Simulation summary

Compound  Symmetry  System  Functional  Remark  Largest spin moment on one atom [μB]  measured
pseudo-hollandite Cr5Se8Tl  -  -  SCAN+rVV10  -  3.112  -
(100)-oriented CuO6Ta2 surface  #2  10.9 Å thick layer  DFT-HSE06  not the ground state  0.775  -
Ba3Cl2O5Tb2  #139  -  DFT-r2SCAN  -  5.833  -
MgO4V2  #141  -  r2SCAN+rVV10  -  1.557  ordered moment = 0.7 μB (for V, neutron diffraction)